Compound; Symmetry; Case; Method; Remark; Result; experimental value
ytterbium(II) chloride (YbCl2); Pbca, No. 61; -; r2SCANh; -; computed smallest direct gap 2.51 eV; -
molybdenum borocarbide (Mo2BC); Cmcm, No. 63; -; rVV10; -; formation enthalpy -0.19 eV per atom; -
wakefieldite (cerium orthovanadate); -; -; rev-vdW-DF2; -; net magnetic moment μ 0.17 μB per atom; -
BaEr2ZnO5; Pnma, No. 62; -; DFT-PBE; of the electrons alone, at long wavelengths; "refr. index 2.13; optical birefringence 0.0218"; -
Eu3In2P4; Pnnm, No. 58; -; vdW-DF2; -; "a 6.843 angstrom; lattice parameter b 16.454 angstrom; cell length c 4.445 angstrom"; a = 6.699, b = 16.097, c = 4.271 Å (90 K, diffraction, on the paper's own axes)
9R-barium ruthenate; R-3m, No. 166; -; LAK; in its own antiferromagnetic order; net magnetic moment μ 0.00 μB per atom; BaRuO3 (3C cubic perovskite, Pm-3m): saturation moment per atom = 0.16 μB
CuFeSe2; P-42m; -; r2SCANh; -; Fe spin magnetic moment ms 3.53 μ_B; -
orthorhombic PdSe2; Pbca; on the r2SCAN structure; CAM-B3LYP; -; computed energy gap 3.62 eV; band gap = 0.4 eV (distorted pyrite-type orthorhombic)
Er-211 (Er211); -; -; HSE06+D3; 4f moments left out; Cu spin magnetic moment ms 0.71 μ_B; -
B2 cesium iodide; -; -; rev-vdW-DF2; -; a 4.537 angstrom; a = 4.56 Å (CsCl type (B2), 298 K)
Rb3Sb2Br9; P-3m1, No. 164; using the r2SCAN-rVV10 relaxed structure; QSGW with the vertex; -; computed energy gap 3.43 eV; optical gap = 2.48 eV (at an unstated temperature)
Ni2VGa; Fm-3m, No. 225; -; hybrid DFT (HSE06); -; volume 12.4 Å³/atom; volume = 12.23 Å³/atom (diffraction)